Calculated properties

crystal	symmetry	system	measured	functional	remark	result
SnSiO4	P2	-0.75% uniaxial strain along [010]	-	DFT-PBE	-	volume 15.4 Å³ per atom
Ta₂SSe₃	P3m1	-	-	DFT (r2SCAN)	doubtful: it includes the strain energy of another functional's geometry	energy of formation -0.97 eV per atom
magnesium tin nitride	P3m1	-	-	WC	-	volume 14.4 Å³ per atom
rutile tin dioxide	P4₂/mnm	uniaxial strain ∥ [001]: -3%, transverse dimensions constant	-	DFT-PBEsol	doubtful	energy relative to the unstrained cell 15.29 meV/atom
SnPtS₄	P-3m1	-	-	PBE+D3(BJ)	-	lattice constant a 3.614 Å; lattice constant c 10.66 Å; density 6.089 g/cm³; mean distance to the nearest neighbour 2.485 Å
zirconium disulfide	Pca2₁	-	ZrS2 (P-3m1): electronic permittivity = 9.23 (in the basal plane, infrared reflectivity), refractive index = 3.14 (at 589 nm, middle principal value)	DFT-PBEsol	doubtful	mean electronic relative permittivity 13.47; long-wavelength refractive index (mean over directions) 3.670
InGa₂AlO₆	Cm	-	-	HSE06@PBE	-	computed band gap 4.07 eV
CdZnAl₄O₈	F-43m	-	-	DFT-PBE	-	mean electron mass 0.33 electron masses
Hf3Te4	R-3m	+1.5% biaxial strain in the (0001) plane	-	PBE+D3(BJ)	doubtful	energy relative to the unstrained cell 3.527 meV/atom
InBSb2	P-4m2	+1% biaxial strain in the (001) plane	-	DFT-PBE	-	lattice constant a 4.151 Å; lattice constant c 6.215 Å; density 5.723 g/cm³; mean distance to the nearest neighbour 2.509 Å; shortest distance from Sb to its first shell of neighbours 2.412 Å; longest distance from Sb to its first shell of neighbours 2.412 Å
rock-salt MnO	Fm-3m	-	-	DFT (r2SCAN)	not the ground state	net moment 2.50 μB per atom
Fe₂CoNi	R-3m	-	-	MEAM (force field)	-	volume 11.4 Å³ per atom
InGaAl2P4	Cm	-1.5% biaxial strain in the (001) plane	-	DFT-PBEsol	-	mean electron mass 0.34 electron masses
Ru₂NbVN₄	Cm	(001) biaxial strain, ε = +1.2%	-	DFT (r2SCAN)	-	volume 10.0 Å³ per atom
hafnium silicate	C2	under 3 GPa	-	hybrid DFT (HSE06)	-	computed smallest direct gap 7.052 eV
SnSi₃O₈	C2	-	-	DFT-PBE	-	shortest distance from Si to its first shell of neighbours 1.623 Å; longest distance from Si to its first shell of neighbours 1.641 Å
GaAl₂N₃	Cm	(001) biaxial strain, ε = +0.5%	GaAl2N3 (alloy, P63mc): band gap = 4.87 eV (film, optical transmittance and reflectance)	rev-vdW-DF2	-	computed band gap 3.08 eV
Lu₂In₃Sn₃	Pmm2	-	-	WC	-	density of states within about 0.2 eV of the Fermi level 0.513 states/eV per atom
rock-salt vanadium nitride	-	-	a = 4.113 Å (rock salt), density = 6.04 g/cm³ (rocksalt, X-ray density)	DFT-PBE	-	lattice constant a 4.117 Å; density 6.184 g/cm³; mean distance to the nearest neighbour 2.058 Å
Pb₂P₂S₇	C2	-	-	DFT-PBEsol	doubtful	mean electron mass 1.31 electron masses
Nb₂S₅	I4/mmm	-	-	AM05	-	energy of formation -0.55 eV per atom
rock-salt hafnium nitride	-	-	-	MACE-MPA-0 (machine-learned potential)	without LO-TO splitting	top optical phonon 397 cm⁻¹
Y₆ScInN₈	C2/m	-	-	SevenNet-l3i5+D3(BJ) (machine-learned potential)	-	bulk modulus 169 GPa
Ti₂NBr	P-6m2	(0001) biaxial strain, ε = -1%	-	PET-OMat-S (machine-learned potential)	without LO-TO splitting	top optical phonon 447 cm⁻¹
Y₂PbSnO₆	R-3	-	-	MACE-MPA-0 (machine-learned potential)	-	bulk modulus 105 GPa
InCu₂	P-3m1	in the unit cell of AgCu₂	-	DFT (r2SCAN)	-	computed band gap 0.00 eV
CoCuAl₂	P4/mmm	-	-	DFT (LDA)	-	energy of formation -0.46 eV per atom
YScAl₂P₄	R-3m	-	-	DFT-PBE	-	computed band gap 0.00 eV
Cs₂PbSnI₆	P4/mmm	-	-	PET-MAD-S 1.6 (machine-learned potential)	-	elastic constant C44 4.19 GPa
V₂STe₂	P3m1	-	-	optB86b-vdW	-	net moment 0.00 μB per atom
nickeline (nickel arsenide)	P6₃/mmc	under biaxial strain of -3% in the (0001) plane, other dimensions fixed	-	DFT-PBE	-	lowest optical phonon at the zone centre (negative if imaginary) 151.9 cm⁻¹
ZnHgSeTe	R3m	(10-10) biaxial strain, ε = -1.5%	-	DFT-PBEsol	-	volume 28.0 Å³ per atom